- Cr2SiO4 in Fddd: vdW-DF-cx volume 11 Å³ per atom; vs measured: volume = 10.89 Å³/atom (diffraction)
- Pt in Fm-3m: PBE+D3 volume 15 Å³ per atom; vs measured: volume = 15.09 Å³/atom (diffraction)
- gadolinium silicide Gd5Si3 in P63/mcm: BLYP lattice constant a 8.641 Å, lattice constant c 6.635 Å; vs measured: a = 8.51, c = 6.39 Å (Mn5Si3 type)
- CeSn3 in Pm-3m: r2SCAN+D3 formation energy -0.6 eV per atom; vs measured: formation enthalpy = -234 kJ/mol (give or take 0.021, by direct calorimetry)
- Mg2Si in Fm-3m: vdW-DF-cx formation energy -0.2 eV per atom; vs measured: formation enthalpy = -67 kJ/mol
- sodium vanadium oxide NaV2O4 in C2/c: LAK lattice constant a 11.656 Å, lattice constant b 5.842 Å, lattice constant c 5.150 Å, cell angle β 109.09 degrees
- cubic CaTiO3: vdW-DF2 formation energy -3.4 eV per atom; vs measured: CaTiO3 (Pnma): formation enthalpy = -1660 kJ/mol (298 K)
- Co3Al2Si3O12 garnet: AM05 lattice constant a 11.431 Å; vs measured: a = 11.46 Å (diffraction)
- spinel ZnCr2S4 in Fd-3m: HSEsol (remark: the highest polar mode's) TO phonon at Γ 393 cm⁻¹
- rock-salt KCl: PBE+D3 elastic constant C33 46.1 GPa, elastic constant C44 6.0 GPa, elastic constant C66 6.0 GPa; vs measured: C44 = 6.3 GPa (300 K)
- NbIr in P4/mmm: HSE06 isotropic shear modulus 113 GPa, isotropic Young's modulus 300 GPa, isotropic Poisson's ratio 0.327, elastic constant C11 474 GPa, elastic constant C12 175 GPa, elastic constant C13 199 GPa; vs measured: Young's modulus = 268 GPa (L1_0)
- orthorhombic SiS2 in Ibam: PBEsol formation energy -0.7 eV per atom; vs measured: formation enthalpy = -250.6 kJ/mol (298 K)
- AuSe in C2/m: BEEF-vdW theoretical least direct gap 1.08 eV
- Lu-Ir compound LuIr2 in Fd-3m: PBE+D3 lattice constant a 7.448 Å; vs measured: a = 7.453 Å (diffraction)
- manganese bromide MnBr2 in P-3m1: SCAN volume 27 Å³ per atom
- β-NaBH4 in P42/nmc: PBEsol isotropic shear modulus 11.7 GPa, isotropic Young's modulus 29.7 GPa, isotropic Poisson's ratio 0.270
- Ag2MoI4O14 in C2/c: PBE+D3 formation energy -0.6 eV per atom
- wurtzite MgTe in P63mc, on the r2SCAN+rVV10 structure: CAM-B3LYP theoretical band gap 6.0 eV; vs measured: band gap = 3.49 eV (β, wurtzite, direct)
- manganese boride MnB4 in P21/c: r2SCAN+D3 (remark: in its own antiferromagnetic order) magnetic moment 0.0 μB per atom
- perovskite KCoF3: LAK (remark: in its own antiferromagnetic order) magnetic moment 0.0 μB per atom
- Ni2ZrAl in Fm-3m: PBE0 volume 14 Å³ per atom
- neodymium nickel boride Nd3Ni13B2 in P6/mmm: vdW-DF-cx formation energy -0.4 eV per atom
- natisite-type Li2TiGeO5: RPBE formation energy -2.2 eV per atom
- potassium molybdenum oxide K3Mo10O30 in C2/m: LAK formation energy -2.2 eV per atom